{"compound": "Heusler TaNi2Ga", "method": "DFT-r2SCAN", "density [g/cm³]": 11.77, "mean distance to the nearest neighbour [Å]": 2.564, "lattice constant a [Å]": 5.922, "mean distance from the Ta site to its 8 nearest neighbours [Å]": 2.564, "experiment": "a = 5.933 Å (diffraction)"}
{"compound": "IrCuAl2", "space_group": "P-6m2, No. 187", "method": "DFT-r2SCAN", "density [g/cm³]": 9.292, "mean distance to the nearest neighbour [Å]": 2.580, "lattice constant a [Å]": 2.828, "lattice constant c [Å]": 7.991, "mean distance from the Ir site to its 12 nearest neighbours [Å]": 2.704}
{"compound": "W5AlN6", "space_group": "P3m1, No. 156", "method": "DFT-PBEsol", "density [g/cm³]": 12.53, "mean distance to the nearest neighbour [Å]": 1.943, "lattice constant a [Å]": 2.925, "lattice constant c [Å]": 18.43, "mean distance from the Al site to its 4 nearest neighbours [Å]": 1.835}
{"compound": "Al5P2As2Sb", "space_group": "I-4m2, No. 119", "method": "DFT-r2SCAN", "density [g/cm³]": 3.370, "mean distance to the nearest neighbour [Å]": 2.443, "lattice constant a [Å]": 4.027, "lattice constant c [Å]": 28.47, "mean distance from the Al site to its 4 nearest neighbours [Å]": 2.468}
{"compound": "AgAuBr4", "space_group": "C2/c", "method": "r²SCAN+D3(BJ)", "density [g/cm³]": 6.214, "mean distance to the nearest neighbour [Å]": 2.516, "lattice constant a [Å]": 13.24, "lattice constant b [Å]": 4.169, "lattice constant c [Å]": 13.63, "β of the conventional cell [°]": 117.4}
{"compound": "CaAuPdGe2", "space_group": "I-4m2", "method": "DFT-r2SCAN", "density [g/cm³]": 8.301, "mean distance to the nearest neighbour [Å]": 2.674, "lattice constant a [Å]": 4.381, "lattice constant c [Å]": 10.19, "mean distance from the Pd site to its 4 nearest neighbours [Å]": 2.555}
{"compound": "Ba2CN2F2", "space_group": "P-3m1, No. 164", "method": "DFT-r2SCAN", "density [g/cm³]": 4.162, "mean distance to the nearest neighbour [Å]": 2.042, "lattice constant a [Å]": 4.344, "mean distance from the Ba site to its 7 nearest neighbours [Å]": 2.733}
{"compound": "BaPb3Sb2O", "space_group": "I4mm, No. 107", "method": "DFT-HSE06", "density [g/cm³]": 8.024, "mean distance to the nearest neighbour [Å]": 2.785, "lattice constant a [Å]": 4.964, "lattice constant c [Å]": 17.11, "mean distance from Pb to its nearest neighbour [Å]": 2.692}
{"compound": "FeRhCoSi", "space_group": "F-43m, No. 216", "system": "uniaxially strained by -2% along [001]", "method": "DFT-r2SCAN", "density [g/cm³]": 8.425, "mean distance to the nearest neighbour [Å]": 2.506, "shortest distance from Si to its first shell of neighbours [Å]": 2.506, "longest distance from Si to its first shell of neighbours [Å]": 2.506, "mean transverse strain [%]": 0.793}
{"compound": "TiAu4", "space_group": "I4/m, No. 87", "method": "DFT-PBEsol", "density [g/cm³]": 16.80, "mean distance to the nearest neighbour [Å]": 2.792, "lattice constant a [Å]": 6.454, "lattice constant c [Å]": 3.967, "mean distance from the Ti site to its 12 nearest neighbours [Å]": 2.843, "experiment": "a = 6.46, c = 3.976 Å (X-ray diffraction)"}
{"compound": "Zr2InS", "space_group": "R3m, No. 160", "method": "DFT-r2SCAN", "density [g/cm³]": 6.565, "mean distance to the nearest neighbour [Å]": 2.668, "lattice constant a [Å]": 3.546, "lattice constant c [Å]": 22.95, "mean distance from the Zr site to its 3 nearest neighbours [Å]": 2.525}
{"compound": "InB3Sb2As2", "space_group": "R3m, No. 160", "method": "DFT-r2SCAN", "density [g/cm³]": 5.806, "mean distance to the nearest neighbour [Å]": 2.204, "lattice constant a [Å]": 3.762, "lattice constant c [Å]": 37.85, "mean distance from the B site to its 4 nearest neighbours [Å]": 2.249}
{"compound": "TaVSi2", "space_group": "P2/m, No. 10", "method": "DFT-r2SCAN", "density [g/cm³]": 8.399, "mean distance to the nearest neighbour [Å]": 2.501, "lattice constant a [Å]": 2.815, "lattice constant b [Å]": 3.709, "lattice constant c [Å]": 5.619, "β of the conventional cell [°]": 103.9}
{"compound": "InAl3N2As2", "space_group": "Cm, No. 8", "method": "DFT-r2SCAN", "density [g/cm³]": 4.614, "mean distance to the nearest neighbour [Å]": 2.126, "lattice constant a [Å]": 13.38, "lattice constant b [Å]": 3.566, "lattice constant c [Å]": 6.350, "β of the conventional cell [°]": 117.4}
{"compound": "NaBr", "space_group": "P42/mnm, No. 136", "method": "DFT-PBEsol", "density [g/cm³]": 2.351, "mean distance to the nearest neighbour [Å]": 2.815, "lattice constant a [Å]": 7.796, "lattice constant c [Å]": 4.783, "mean distance from the Na site to its 4 nearest neighbours [Å]": 2.832, "experiment": "NaBr (cubic, Fm-3m): density 3.203 g/cm³ (298 K)"}
{"compound": "Cu3O", "space_group": "P6322", "method": "DFT-r2SCAN", "density [g/cm³]": 7.692, "mean distance to the nearest neighbour [Å]": 2.066, "lattice constant a [Å]": 4.975, "lattice constant c [Å]": 4.162, "mean distance from the O site to its 6 nearest neighbours [Å]": 2.066}